DFT results

Compound  Symmetry  Case  experiment  Functional  Calculated smallest direct gap [eV]
TiZrPb2O4S2  I4mm  -  -  DFT (LDA)  1.750
Sn2Cs2Cl3Br3  P4mm  -0.8% [100] uniaxial strain  unstrained CsSnCl1.5Br1.5 (alloy, Pm-3m): band gap 2.26 eV (diffuse reflectance)  DFT-PBE  0.651
Y2SSe2  P-6m2  (0001) biaxial strain, ε = -1%  -  HSE06@PBE  2.623
Mo2SSe2Te  P3m1  (0001) biaxial strain, ε = -0.8%  -  GW (G0W0 from PBE)  1.271